Simulation summary

| formula | symmetry | case | functional | remark | result | experimental value |
|---|---|---|---|---|---|---|
| SnC | P63mc, No. 186 | - | DFT-LDA | - | CBM effective mass 0.10 m0 | - |
| PdLa4O8 | Cmmm, No. 65 | - | DFT (PBEsol) | - | formation enthalpy -2.73 eV atom⁻¹ | - |
| HfSiO4 | Cmmm, No. 65 | - | DFT-LDA | - | formation enthalpy -3.28 eV atom⁻¹ | HfSiO4 (I41/amd): formation enthalpy = -2050 kJ/mol (powder, 298 K, drop solution calorimetry) |
| Co7Nb | Fm-3m, No. 225 | - | PET-OMat-S (machine-learned potential) | without LO-TO splitting | highest phonon wavenumber at q = 0 (without LO–TO splitting) 268 cm-1 | - |
| CrTiP8 | C2, No. 5 | - | r2SCAN meta-GGA | doubtful | magnetic moment 0.03 Bohr magnetons per atom | - |
| monoclinic benzene (C6H6) | - | at p = 2 GPa | DSH | - | computed smallest direct gap 6.737 eV | - |
| MnTeS2 | R-3m, No. 166 | +2% biaxial strain parallel to (0001) | r2SCAN meta-GGA | - | magnetic moment 1.07 Bohr magnetons per atom | - |
| MgSiB4 | Immm, No. 71 | - | r2SCAN meta-GGA | - | cell volume per atom 9.0 Å³ per atom | - |
| MnTiTe4 | C2/m, No. 12 | -0.8% biaxial strain parallel to (100) | r²SCAN+rVV10 | - | cell volume per atom 27.1 Å³ per atom | - |
| ScBaB2O6 | R-3, No. 148 | - | r2SCAN meta-GGA | - | DOS within ~0.2 eV of E_F 0.496 states/eV per atom | - |
| BiVF6 | R-3 | - | PBEsol+DMFT | - | largest paramagnetic-state d-shell local moment at long times 1.966 μB; highest instantaneous on-site magnetic moment of the d electrons 2.079 μB | - |
| Al2Li2SiS6 | Cc, No. 9 | - | r²SCAN+SOC | - | CBM effective mass 0.42 m0 | - |
| AlCdSbTe | R3m, No. 160 | - | DFT (PBEsol) | - | elastic stiffness coefficient c33 88.44 GPa; elastic stiffness coefficient c44 18.24 GPa; Poisson's ratio (Hill) 0.307; isotropic aggregate V_P 3.827 km/s; polycrystalline transverse sound velocity 2.020 km/s; θ_D from elastic constants 212.9 K | - |
| RuSrBa2S6 | I4/m, No. 87 | - | mBEEF | doubtful: it includes the strain energy of another functional's geometry | formation enthalpy -1.32 eV atom⁻¹ | - |
| Pb7S3Se3Te | R3m | +2% biaxial strain in the (0001) plane, other dimensions held | DFT (PBEsol) | - | E_strain 7.946 meV per atom; direction-averaged in-plane stress σ_ip (positive for tension) 2.240 GPa | - |
| Bi2TiBa | Cmcm, No. 63 | - | DFT (PBEsol) | - | formation enthalpy -0.46 eV atom⁻¹ | - |
| NbPdSi | Pnma | -2.4% biaxial strain in the (010) plane | r2SCAN meta-GGA | - | cell length a 6.309 angstrom; length of lattice vector b 3.863 angstrom; unit-cell parameter c 7.273 angstrom; calculated density 8.520 g/cc; average nearest-neighbor distance 2.470 angstrom; min. Pd–1NN distance 2.390 angstrom | NbPdSi (Pnma): a = 6.43, b = 3.767, c = 7.444 Å (Guinier powder X-ray diffraction, on the paper's own axes) |
| Ni3ZrGe2Si2 | Pm, No. 6 | applied [010]–[100] shear of +3.6% | MS0 | - | DOS within ~0.2 eV of E_F 0.371 states/eV per atom | - |
| Al4Cu3Pt | P4/mmm, No. 123 | - | r2SCAN meta-GGA | - | cell volume per atom 13.4 Å³ per atom | - |
| Fe2ReSi3 | Cmmm, No. 65 | - | PBEsol+DMFT | - | largest paramagnetic-state d-shell local moment at long times 1.089 μB; highest instantaneous on-site magnetic moment of the d electrons 1.928 μB; quasiparticle mass renormalisation 2.471 | - |
| W3TaSe8 | Pmm2, No. 25 | - | r²SCAN+D3(BJ) | - | calculated density 9.053 g/cc; average nearest-neighbor distance 2.539 angstrom; cell length a 3.338 angstrom; length of lattice vector b 12.95 angstrom; unit-cell parameter c 5.787 angstrom; mean distance between the tantalum site and the 6 closest atoms 2.566 angstrom | - |
| Pd3Si4 | C2/m | +1% biaxial strain in the (001) plane | r2SCAN meta-GGA | - | cell length a 12.07 angstrom; length of lattice vector b 3.708 angstrom; unit-cell parameter c 4.999 angstrom; calculated density 6.437 g/cc; average nearest-neighbor distance 2.441 angstrom; min. Si–1NN distance 2.340 angstrom | - |
| ZrY2N3 | P-3m1, No. 164 | - | DFT (PBEsol) | - | DOS within ~0.2 eV of E_F 0.188 states/eV per atom | - |
| ScFeLa2Se6 | Fm-3m, No. 225 | - | MACE-MPA-0 (machine-learned potential) | - | lowest ω_opt(Γ) (< 0 if imaginary) -108.3 cm-1 | - |
| AlGa2B2As5 | Cm, No. 8 | -0.5% biaxial strain parallel to (010) | DFT-LDA | - | computed smallest direct gap 0.585 eV | - |
| SnNaBr3 | P1, No. 1 | - | rev-vdW-DF2 | - | CBM effective mass 0.54 m0 | - |
| Al2Se3 | Pna21 | +1.6% uniaxial strain along [100], other dimensions held | HSE06 hybrid DFT | - | computed bandgap energy 1.76 eV | unstrained Al2Se3 (wurtzite, P63mc): band gap = 3.1 eV (298 K) |
| OsNa2Cl6 | R-3, No. 148 | -1.5% biaxial strain parallel to (0001) | revTPSS | - | magnetic moment 0.00 Bohr magnetons per atom | - |
| Na4HgP2 | R-3m | -1.5% uniaxial strain along [0001] | DFT-LDA | - | computed smallest direct gap 1.080 eV | - |
| C34H24S2 | C2/c | - | SCC-DFTB+LJ (tight binding) | - | computed bandgap energy 1.00 eV | - |
| Ni5FeCo4 | P4/mmm | - | DFT (PBEsol) | - | lowest ω_opt(Γ) (< 0 if imaginary) 95.33 cm-1 | - |
| Al4ScN5 | Immm, No. 71 | -3.6% biaxial strain parallel to (001) | LAK | - | CBM effective mass 0.53 m0 | - |